DFT results

LDA predicts that MgLuNS (P4/mmm) (constrained to the MgScNS lattice) has a computed smallest direct gap of 0.472 eV.

SOGGA11-X gives CsAuF6 (R-3) (-3% biaxial strain in the (10-10) plane, other dimensions held) a computed smallest direct gap of 7.068 eV.

HSE predicts that GaAl2BAs4 (Amm2) (on the lattice of GaAl2BP4) has a computed smallest direct gap of 1.218 eV.

HSE gives Cu2ZnSnS2Te2 (Fmm2) (at 4 GPa) a computed smallest direct gap of 0.625 eV.

HSE gives Ta2O5 (Pmmn) (+3% uniaxial strain along [010]) a computed smallest direct gap of 4.337 eV. Measurements on unstrained Ta2O5 (Amm2) find a band gap of 4.0 eV (powder, diffuse reflectance).

optB88-vdW gives ordered RhBiSe0.75S0.25 (R3) a computed smallest direct gap of 0.707 eV.

GAM gives Ag2GeTe2S (Cmc21) (at 1 GPa) (remark: doubtful: the gap is so narrow that the bands may be crossed or inverted) a computed smallest direct gap of 0.357 eV.

r²SCAN gives Be2GePbP4 (I-4) a computed smallest direct gap of 0.824 eV.